DFT results

cubic chromium(III) nitride; r2SCANh; C$_{33}$: 634 GPa; C$_{44}$: 176 GPa; C$_{66}$: 176 GPa
tetragonal zircon BiVO4 in I41/amd; revPBE; C$_{33}$: 249 GPa; C$_{44}$: 33.8 GPa; C$_{66}$: 12.0 GPa
γ'-MoC in P63/mmc; GGA-PBE; C$_{33}$: 475 GPa; C$_{44}$: 165 GPa; C$_{66}$: 177 GPa
orthorhombic cadmium monoantimonide in No. 61; PBE+D3; C$_{33}$: 71.5 GPa; C$_{44}$: 11.5 GPa; C$_{66}$: 19.8 GPa
cubic lithium iodide in No. 225; PBE0; C$_{33}$: 34.4 GPa; C$_{44}$: 15.2 GPa; C$_{66}$: 15.2 GPa; vs observed: C44 14.07 GPa (NaCl structure, single crystal, 298 K, adiabatic, ultrasonic)
brownmillerite dicalcium ferrite; r2SCAN+rVV10; C$_{33}$: 230 GPa; C$_{44}$: 67.3 GPa; C$_{66}$: 64.2 GPa
TiOCl in Pmmn; DFT-LDA; C$_{33}$: 33.0 GPa; C$_{44}$: 15.7 GPa; C$_{66}$: 50.0 GPa
rock-salt tantalum(IV) carbide in No. 225; r2SCAN0; C$_{33}$: 827 GPa; C$_{44}$: 205 GPa; C$_{66}$: 205 GPa; vs observed: C44 190 GPa (B1, single crystal, neutron data)
orthorhombic CeRhAs in No. 62; OFR2; C$_{33}$: 224 GPa; C$_{44}$: 30.4 GPa; C$_{66}$: 39.7 GPa
tetragonal lutetium lithium fluoride in No. 88; B3LYP; C$_{33}$: 168 GPa; C$_{44}$: 41.8 GPa; C$_{66}$: 27.8 GPa
cubic Laves phase cerium dialuminide; vdW-DF3-opt2; C$_{33}$: 160 GPa; C$_{44}$: 40.2 GPa; C$_{66}$: 40.2 GPa
orthorhombic cobalt monophosphide; vdW-DF2; C$_{33}$: 208 GPa; C$_{44}$: 75.0 GPa; C$_{66}$: 73.4 GPa
zinc-blende aluminum monophosphide; BEEF-vdW; C$_{33}$: 128 GPa; C$_{44}$: 63.3 GPa; C$_{66}$: 63.3 GPa
delafossite CoPdO2 in R-3m; rVV10; C$_{33}$: 498 GPa; C$_{44}$: 56.0 GPa; C$_{66}$: 92.0 GPa
211 MAX phase Ta$_2$AlC; revPBE; C$_{33}$: 319 GPa; C$_{44}$: 148 GPa; C$_{66}$: 110 GPa
α-hafnium metal; DFT-LDA; C$_{33}$: 215 GPa; C$_{44}$: 46.4 GPa; C$_{66}$: 57.0 GPa; vs observed: C33 203.5 GPa (hcp, single crystal, 73 K, contains 4.1 mass% Zr), C44 55.7 GPa (hcp, 298 K), C66 52 GPa (single crystal, 298 K)
rock-salt LiBr in Fm-3m; HSE; C$_{33}$: 44.0 GPa; C$_{44}$: 20.5 GPa; C$_{66}$: 20.5 GPa; vs observed: C44 19.1 GPa (single crystal, 298 K)
tetragonal tungsten silicide in No. 139; optB88-vdW; C$_{33}$: 502 GPa; C$_{44}$: 187 GPa; C$_{66}$: 189 GPa; vs observed: C33 552.3 GPa, C44 211.6 GPa, C66 217.5 GPa
germanium; DFT-LDA; C$_{33}$: 122 GPa; C$_{44}$: 63.5 GPa; C$_{66}$: 63.5 GPa; vs observed: C44 67.1 GPa (at room temperature, by ultrasonic waves, on a single crystal)
hexagonal close-packed lutecium; revPBE; C$_{33}$: 87.7 GPa; C$_{44}$: 28.0 GPa; C$_{66}$: 29.2 GPa; vs observed: C33 80.86 GPa (single crystal, ultrasonic), C44 26.79 GPa (hcp, single crystal, 300 K), C66 29.12 GPa (hcp, single crystal, 77.2 K)
ordered chalcopyrite zinc tin diphosphide; r2SCAN0; C$_{33}$: 122 GPa; C$_{44}$: 59.7 GPa; C$_{66}$: 58.9 GPa
CePO4 in P21/c; GGA-PBEsol; C$_{33}$: 180 GPa; C$_{44}$: 49.3 GPa; C$_{66}$: 44.8 GPa
cubic strontium difluoride in No. 225; OFR2; C$_{33}$: 132 GPa; C$_{44}$: 39.0 GPa; C$_{66}$: 39.0 GPa; vs observed: C44 31.9 GPa (single crystal, 298 K, adiabatic)
chalcopyrite ZnGeAs2 in I-42d; MS2; C$_{33}$: 110 GPa; C$_{44}$: 57.6 GPa; C$_{66}$: 56.6 GPa
orthorhombic CuSe$_3$Br in No. 53; DFT-LDA; C$_{33}$: 76.7 GPa; C$_{44}$: 17.2 GPa; C$_{66}$: 12.3 GPa
rock-salt NbC in Fm-3m; HSEsol; C$_{33}$: 775 GPa; C$_{44}$: 199 GPa; C$_{66}$: 199 GPa; vs observed: C44 150 GPa (rock salt, single crystal)
cubic europous oxide in No. 225; HSEsol; C$_{33}$: 208 GPa; C$_{44}$: 57.0 GPa; C$_{66}$: 57.0 GPa; vs observed: C44 54.2 GPa (single crystal, 78 K, ultrasonic velocities)
zircon-type holmium vanadate; GGA-PBE; C$_{33}$: 301 GPa; C$_{44}$: 45.3 GPa; C$_{66}$: 19.6 GPa; vs observed: C33 310.5 GPa, C44 48.5 GPa, C66 16.1 GPa
cubic RbBH4 in F-43m; RPBE; C$_{33}$: 17.5 GPa; C$_{44}$: 4.9 GPa; C$_{66}$: 4.9 GPa
TbN in Fm-3m; GGA-PBE; C$_{33}$: 326 GPa; C$_{44}$: 118 GPa; C$_{66}$: 118 GPa
NaCl-type hafnium(IV) carbide; r2SCAN+D4; C$_{33}$: 528 GPa; C$_{44}$: 190 GPa; C$_{66}$: 190 GPa; vs observed: C44 180 GPa (B1 NaCl, 298 K)
cubic europium in No. 229; GGA-PBEsol; C$_{33}$: 20.0 GPa; C$_{44}$: 19.9 GPa; C$_{66}$: 19.9 GPa